Calculated properties

| formula | symmetry | system | theory | remark | result | experimental value |
|---|---|---|---|---|---|---|
| β-HgS | F-43m, cubic | - | PBE | - | longitudinal speed of sound in a polycrystal 3.164 km/s; transverse speed of sound in a polycrystal 1.474 km/s; elastic Debye temperature 164.6 K | HgS (cinnabar, P3121): longitudinal speed of sound 2.4 km/s, transverse speed of sound 1.27 km/s; HgS (phase not stated): Debye temperature 152 K (calorimetric, extrapolated to 0 K) |
| CsBr | Pm-3m, cubic | using the TlBr cell parameters | PET-MAD-S 1.6 (machine-learned potential) | - | longitudinal speed of sound in a polycrystal 3.542 km/s; transverse speed of sound in a polycrystal 1.903 km/s; elastic Debye temperature 198.8 K | unstrained CsBr (CsCl structure, Pm-3m): transverse speed of sound 1.393 km/s (polycrystal, derived from elastic constants and density, VRH average), Debye temperature 149.5 K (from elastic constants, near 0 K); unstrained CsBr (CsCl type, Pm-3m): longitudinal speed of sound 2.491 km/s (single crystal, 286 K, Hill average of single-crystal constants, ultrasonic pulse) |
| GeSnO3 | Pm-3m | - | PET-OMAD-S (machine-learned potential) | - | longitudinal speed of sound in a polycrystal 6.480 km/s; transverse speed of sound in a polycrystal 3.336 km/s; elastic Debye temperature 474.4 K | - |
| Fe | Fm-3m, cubic | - | PET-MAD-S 1.6 (machine-learned potential) | - | longitudinal speed of sound in a polycrystal 6.878 km/s; transverse speed of sound in a polycrystal 3.986 km/s; elastic Debye temperature 615.2 K | Fe (Im-3m): longitudinal speed of sound 5900 m/s, or 5.9 km/s (typical value); Fe (cubic): transverse speed of sound 3.23 km/s (0 K); Fe (phase not stated): Debye temperature 472 K (from elastic constants, T to 0 K) |
| Cd2ZnTe3 | P3m1, trigonal | - | PBE | doubtful | longitudinal speed of sound in a polycrystal 3.241 km/s | - |
| Pd | Fm-3m | - | GFN1-xTB (tight binding) | - | longitudinal speed of sound in a polycrystal 3.866 km/s; transverse speed of sound in a polycrystal 1.067 km/s; elastic Debye temperature 144.3 K | longitudinal speed of sound 4540 m/s (fcc, 293 K), transverse speed of sound 2.005 km/s (cubic, 0 K), Debye temperature 275 K |
| Heusler Co2MnGa | Fm-3m, cubic | - | CHGNet 0.3.0 (machine-learned potential) | - | longitudinal speed of sound in a polycrystal 5.372 km/s; transverse speed of sound in a polycrystal 2.280 km/s; elastic Debye temperature 338.1 K | Debye temperature 360 K (L21 full Heusler, single crystal, calorimetric, specific heat) |
| γ′-AlPt3 | - | using the MnPt3 cell parameters | MACE-MPA-0 (machine-learned potential) | - | longitudinal speed of sound in a polycrystal 4.502 km/s; transverse speed of sound in a polycrystal 2.244 km/s; elastic Debye temperature 302.8 K | - |
| Heusler TiCo2Mn | Fm-3m, cubic | - | PET-OMat-S (machine-learned potential) | - | longitudinal speed of sound in a polycrystal 5.993 km/s; transverse speed of sound in a polycrystal 3.429 km/s; elastic Debye temperature 488.7 K | - |
| WS2 | Fd-3m, cubic | using the SnS2 cell parameters | PET-MAD-S 1.6 (machine-learned potential) | - | longitudinal speed of sound in a polycrystal 2.047 km/s; transverse speed of sound in a polycrystal 1.371 km/s; elastic Debye temperature 155.5 K | unstrained WS2 (2M (monoclinic, 1T' layers), C2/m): Debye temperature 213.4 K (powder, calorimetric, heat capacity) |
| LiMgPdSn | F-43m | - | PET-OMat-S (machine-learned potential) | - | longitudinal speed of sound in a polycrystal 4.342 km/s; transverse speed of sound in a polycrystal 2.295 km/s; elastic Debye temperature 295.8 K | - |
| TiC | Fm-3m, cubic | using the VC cell parameters | MACE-MPA-0 (machine-learned potential) | - | longitudinal speed of sound in a polycrystal 11.88 km/s; transverse speed of sound in a polycrystal 6.939 km/s; elastic Debye temperature 1102 K | unstrained TiC (Fm-3m): longitudinal speed of sound 10.09 km/s (ceramic, 96% dense, pulse-echo ultrasonic), transverse speed of sound 6.1 km/s (ceramic, 96% dense, pulse-echo ultrasonic), Debye temperature 940 K (from elastic constants) |
| VRuSi | F-43m | - | SevenNet-l3i5 (machine-learned potential) | - | longitudinal speed of sound in a polycrystal 6.409 km/s; transverse speed of sound in a polycrystal 2.651 km/s; elastic Debye temperature 359.6 K | - |
| antifluorite Mg2Ge | Fm-3m, cubic | - | PBEsol | - | longitudinal speed of sound in a polycrystal 5.947 km/s; transverse speed of sound in a polycrystal 3.721 km/s; elastic Debye temperature 439.3 K | Debye temperature 488 K (calorimetric, specific heat) |
| BaWO3 | Pm-3m, cubic | - | PET-OMat-S (machine-learned potential) | - | longitudinal speed of sound in a polycrystal 5.229 km/s; transverse speed of sound in a polycrystal 2.745 km/s; elastic Debye temperature 374.3 K | - |
| PbLaNi2S6 | Fm-3m | - | PET-OMat-S (machine-learned potential) | - | longitudinal speed of sound in a polycrystal 4.207 km/s; transverse speed of sound in a polycrystal 1.434 km/s; elastic Debye temperature 182.0 K | - |
| antiperovskite Fe3GaC | - | - | PET-OMat-S (machine-learned potential) | - | longitudinal speed of sound in a polycrystal 6.706 km/s; transverse speed of sound in a polycrystal 3.840 km/s; elastic Debye temperature 580.9 K | - |
| Sc3AlSi | Pm-3m, cubic | - | r²SCAN | - | longitudinal speed of sound in a polycrystal 6.949 km/s; transverse speed of sound in a polycrystal 4.176 km/s; elastic Debye temperature 473.1 K | - |
| L12 Pt3Ni | - | - | MACE-MPA-0 (machine-learned potential) | - | longitudinal speed of sound in a polycrystal 4.318 km/s; transverse speed of sound in a polycrystal 2.032 km/s; elastic Debye temperature 278.5 K | - |
| ScPdSb | F-43m, cubic | using the ScNiSb cell parameters | PET-OMAD-S (machine-learned potential) | - | longitudinal speed of sound in a polycrystal 5.660 km/s; transverse speed of sound in a polycrystal 2.680 km/s; elastic Debye temperature 340.5 K | - |
| Ca2FeH6 | Fm-3m, cubic | using the Ca2OsH6 cell parameters | MACE-MPA-0 (machine-learned potential) | - | longitudinal speed of sound in a polycrystal 5.581 km/s; transverse speed of sound in a polycrystal 3.546 km/s; elastic Debye temperature 527.8 K | - |
| half-Heusler TiNiGe | F-43m | - | SevenNet-0+D3(BJ) (machine-learned potential) | - | longitudinal speed of sound in a polycrystal 5.552 km/s; transverse speed of sound in a polycrystal 2.260 km/s; elastic Debye temperature 310.6 K | - |
| Y3ScP4 | Pm-3m, cubic | - | PBEsol | - | longitudinal speed of sound in a polycrystal 6.439 km/s; transverse speed of sound in a polycrystal 3.841 km/s; elastic Debye temperature 458.1 K | - |
| SrSn3 | Pm-3m, cubic | using the SrPb3 cell parameters | MACE-MPA-0 (machine-learned potential) | - | longitudinal speed of sound in a polycrystal 2.766 km/s; transverse speed of sound in a polycrystal 1.603 km/s; elastic Debye temperature 166.7 K | - |